Calculated properties

IrTe3 in Pca21 was studied in r2SCAN+rVV10, where its V/N equals 25 Å3/atom.
wolframite-type scandium tantalate (spin polarisation off) was studied in r2SCAN+U, where its V/N equals 12 Å3/atom.
Y9CdTaMo5O32 in P2 was studied in DFT (PBEsol), where its V/N equals 12 Å3/atom.
B5CN4 in I-4m2 was studied in r2SCAN meta-GGA, where its V/N equals 6 Å3/atom.
Within r2SCAN meta-GGA, AlRhO3 in R3m is found to have a V/N of 10 Å3/atom.
Within r2SCAN meta-GGA, Be2GeO4 in I-4 is found to have a V/N of 9 Å3/atom.
Within r2SCAN meta-GGA, Li2MgHfNb2W3O18 in P1 is found to have a V/N of 12 Å3/atom.
Within r2SCAN meta-GGA, barium monofluorophosphate (BaPO3F) in Pnma is found to have a V/N of 15 Å3/atom.
BeIrSbTe2 in Pca21 was studied in r2SCAN+rVV10, where its V/N equals 22 Å3/atom.
Ca2CuZn2P3 in P63/mmc was studied in r2SCAN meta-GGA, where its V/N equals 19 Å3/atom. In experiments on it, the volume is 19.04 Å³/atom (diffraction).
NO2F in P-1 was studied in r2SCAN+rVV10, where its V/N equals 13 Å3/atom.
BaIn2P2 in R-3m was studied in r2SCAN+rVV10, where its V/N equals 28 Å3/atom. As measured, BaIn2P2 (P21/m) has a volume of 26.92 Å³/atom (90 K, diffraction).
Within r2SCAN meta-GGA, HfTaN2 in P63/mmc is found to have a V/N of 11 Å3/atom.
ReRuB4 in P-6m2 was studied in r2SCAN meta-GGA, where its V/N equals 9 Å3/atom.
CaMnGe in P4/nmm was studied in r2SCAN meta-GGA, where its V/N equals 21 Å3/atom. In the lab, CaMnGe (P4/nmm) shows a volume of 21.68 Å³/atom (diffraction).
Within r2SCAN meta-GGA, Mg2ZnS3 in Cmc21 is found to have a V/N of 22 Å3/atom.
Within r2SCAN meta-GGA, Ag2CdGeTeS3 in Pmn21 is found to have a V/N of 25 Å3/atom.
Within r2SCAN+rVV10, GeSe in C2/m is found to have a V/N of 28 Å3/atom. In experiments on GeSe (Pnma), the volume is 22.91 Å³/atom (diffraction).
Ni2Te3O8 in C2/c was studied in r2SCAN meta-GGA, where its V/N equals 14 Å3/atom.
CuCdAuSiTe4 in I-4 was studied in HSE06+D3, where its V/N equals 28 Å3/atom.
Within r2SCAN meta-GGA, vanadia (V2O5) in P4/nmm is found to have a V/N of 13 Å3/atom. Measurements on V2O5 (Pmmn) find a volume of 12.65 Å³/atom (diffraction).
Within HSE06 hybrid DFT, calcite-type scandium borate is found to have a V/N of 10 Å3/atom. In experiments on ScBO3 (R-3c), the volume is 9.93 Å³/atom (diffraction).
Within r2SCAN meta-GGA, TaMo2 in Cmcm is found to have a V/N of 16 Å3/atom.
Within r2SCAN meta-GGA, Ba3SnS in Pnma is found to have a V/N of 42 Å3/atom.
Within r2SCAN meta-GGA, Ti3B3N in Cmcm is found to have a V/N of 9 Å3/atom.
aluminum monotelluride (AlTe) in P63/mmc was studied in HSE06+D3, where its V/N equals 29 Å3/atom.
AuInGa in R-3m was studied in r2SCAN meta-GGA, where its V/N equals 21 Å3/atom.
SrBeI4 in Pnna was studied in r2SCAN+rVV10, where its V/N equals 36 Å3/atom.
Within r2SCAN meta-GGA, Zn4In2As3I5 in Pmm2 is found to have a V/N of 32 Å3/atom.
Within r2SCAN+rVV10, Na3BaNiBi5 in P4/nmm is found to have a V/N of 29 Å3/atom.
Within HSE06 hybrid DFT, PtBP in Cmc21 (spin polarisation off) is found to have a V/N of 13 Å3/atom.
Within r2SCAN0, Tm10Zr4O23 in Amm2 is found to have a V/N of 15 Å3/atom.